DFT results

We ran revTPSS on NbMo7 (P4/mmm) (at 10 GPa) and found that its cell volume per atom is 15 Å³ per atom.
We ran PBEsol on orthorhombic AgTa2 (Fmmm) and found that its cell volume per atom is 17 Å³ per atom.
When monoclinic Be3Pb3S2Se4 (Cm) ([010] axis strained uniaxially by -1.5%) is calculated with PBEsol+D3(BJ), the cell volume per atom is 23 Å³ per atom.
We ran BLYP on tetragonal Cu2RhTi (I4/mmm) and found that its cell volume per atom is 14 Å³ per atom.
We ran PET-OMat-S (machine-learned potential) on rhombohedral CdPd3Mg4 (R-3m) and found that its cell volume per atom is 17 Å³ per atom.
When rhombohedral In7As3Sb4 (R3) is calculated with PBEsol, the cell volume per atom is 32 Å³ per atom.
We ran optB86b-vdW on rhombohedral AlIn3YN5 (R3m) and found that its cell volume per atom is 15 Å³ per atom.
We ran r2SCAN on monoclinic AgCNS (C2/c) ([100] axis strained uniaxially by +1.5%) and found that its cell volume per atom is 18 Å³ per atom. In experiments on unstrained AgCNS (C2/c), the volume is 18.00 Å³/atom (293 K, diffraction).
We ran PET-MAD-S 1.6 (machine-learned potential) on monoclinic Sn4Si9C (Cm) ([001] axis strained uniaxially by -0.8%) and found that its cell volume per atom is 22 Å³ per atom.
When tetragonal CuPd3Pt2 (P4/mmm) ([100] axis strained uniaxially by +1.6%) is calculated with PBEsol, the cell volume per atom is 14 Å³ per atom.
We ran r2SCAN-L on orthorhombic ordered Ba0.25Ca0.75O (Cmmm) (pressure: 6 GPa) and found that its cell volume per atom is 15 Å³ per atom.
When trigonal Mo3TiSe2Te6 (P3m1) is calculated with rev-vdW-DF2, the cell volume per atom is 25 Å³ per atom.
We ran PBEsol on tetragonal RbGeO (I4/mmm) and found that its cell volume per atom is 26 Å³ per atom.
When monoclinic Sn2PdBa (C2/c) is calculated with PBEsol, the cell volume per atom is 27 Å³ per atom.
We ran PET-OMat-S (machine-learned potential) on tetragonal Ga5Mn2 (P4/mbm) (pressure: 12 GPa) and found that its cell volume per atom is 14 Å³ per atom. As measured, Ga5Mn2 (P4/mbm) at ambient pressure has a volume of 15.19 Å³/atom (293 K, diffraction).
We ran HSE06 on Ga4Al3P2As5 (Imm2) (at 4 GPa) and found that its cell volume per atom is 21 Å³ per atom.
When C12H14Ru (P212121) (at 1.5 GPa) is calculated with PET-OMAD-S+D3(BJ) (machine-learned potential), the cell volume per atom is 7 Å³ per atom. As measured, C12H14Ru (P212121) at ambient pressure has a volume of 8.68 Å³/atom (100 K, diffraction).
We ran PBEsol+D3(BJ) on hexagonal Al2Ag3Sr (P6/mmm) and found that its cell volume per atom is 19 Å³ per atom.
We ran PET-OMat-S (machine-learned potential) on Ni2Cu2InSn (P-6m2) and found that its cell volume per atom is 15 Å³ per atom.
We ran HSE06 on tetragonal CaGe2S3 (I4/mmm) and found that its cell volume per atom is 21 Å³ per atom.
When MgSc2Ir (P4/mmm) (+1% biaxial strain in the (110) plane) is calculated with LDA, the cell volume per atom is 19 Å³ per atom.
When orthorhombic CdLi2SiS2Se2 (Fmm2) is calculated with HSE06, the cell volume per atom is 22 Å³ per atom.
We ran EAM (force field) on CuMo8 (I4/mmm) and found that its cell volume per atom is 15 Å³ per atom.
We ran PBEsol on rhombohedral Sc3S2 (R-3m) (-3% isotropic strain within the (10-10) plane) and found that its cell volume per atom is 18 Å³ per atom.